When zinc-blende ZnS in F-43m is calculated with GGA-PBE (remark: of the electrons alone, at long wavelengths), the optical refractive index is 2.44 and the n$_{max}$ − n$_{min}$ is 0.000. In the lab, ZnS (F-43m) shows a refractive index of 2.36 (cubic, polycrystal, at 600 nm, CVD, hot isostatically pressed, multispectral grade). In the lab, ZnS (wurtzite, P63mc) shows a size of the birefringence of 0.004 (single crystal, at 1400 nm). When α-GeSe in Pnma (structure relaxed with r2SCAN+rVV10) is calculated with r2SCAN meta-GGA (remark: of the electrons alone, at long wavelengths), the optical refractive index is 3.56 and the n$_{max}$ − n$_{min}$ is 0.190. As measured, it has a refractive index of 4.25 (at 589 nm). When 3R-CuAlO$_2$ is calculated with r2SCAN meta-GGA (remark: of the electrons alone, at long wavelengths), the optical refractive index is 2.29 and the n$_{max}$ − n$_{min}$ is 0.358. When cubic Na$_2$WO$_4$ is calculated with revPBE+D3 (remark: of the electrons alone, at long wavelengths), the optical refractive index is 1.67 and the n$_{max}$ − n$_{min}$ is 0.000. In experiments on Na2WO4 (Fd-3m), the refractive index is 1.679 (powder, at 589 nm, grain immersion).